With HISS, we obtain for C4H5N3O5 (P-1) (pressure: 2 GPa) a theoretical band gap of 3.9 eV.
Calculations on Pt6ZnMg (Fm-3m) (under biaxial strain of -2.4% in the (111) plane, other dimensions fixed) with DFT (PBEsol) yield a theoretical band gap of 0.0 eV.
With r2SCAN0, we obtain for 2H-copper gallium oxide (P63/mmc) ([0001] axis strained uniaxially by +1%) a theoretical band gap of 3.4 eV. In experiments on unstrained CuGaO2 (phase not stated), the optical gap is 3.6 eV (direct absorption edge, at F and L points).
With HSEsol, we obtain for Ga2Zn6Ag3BO12 (I222) a theoretical band gap of 1.6 eV.
Calculations on orthorhombic dimolybdenum carbide (under biaxial strain of +1.5% in the (100) plane, other dimensions fixed) with DFT (r2SCAN) yield a theoretical band gap of 0.0 eV. When unstrained Mo2C (alpha-Mo2C, orthorhombic, Pbcn) is measured, the band gap is 0 eV (a metal, no gap).
With WC, we obtain for Rh (Fm-3m) (+1.2% uniaxial strain along [111]) a theoretical band gap of 0.0 eV. In experiments on unstrained Rh (Fm-3m), the band gap is 0 eV (a metal, no gap).
With hybrid DFT (HSE06), we obtain for AgLiC2 (P-6m2) (-1.5% isotropic strain within the (0001) plane) a theoretical band gap of 2.3 eV.
Calculations on C6H10S6 (C2) (pressure: 6 GPa) with r2SCAN+D3(BJ) yield a theoretical band gap of 1.6 eV.